1. trigonal HfZrO (space group P3m1, trigonal), [0001], [1$\bar{1}$00] shear strain component = +2.4%: HSE06 density of states within about 0.2 eV of the Fermi energy 0.211 states/eV per atom, mean Fermi velocity ⟨v$_{F}$⟩ 7.136 10⁵ m/s
2. hexagonal KH (space group P6$_{3}$/mmc, hexagonal): LDA mean atomic volume 20 Å^3/atom; vs lab value: KH (Fm-3m): volume = 23.15 Å³/atom (diffraction)
3. tetragonal ZnGa$_{2}$SiAs$_{4}$ (space group I$\bar{4}$2m, tetragonal), under biaxial strain of -2% in the (100) plane: HISS (remark: without LO-TO splitting) highest phonon wavenumber at q = 0 (without LO–TO splitting) 423 cm-1
4. orthorhombic Cs$_{2}$SnP$_{2}$ (space group Ibam, orthorhombic): MACE-MPA-0+D3(BJ) (machine-learned potential) lowest zone-centre optic mode frequency (negative when imaginary) 38.61 cm-1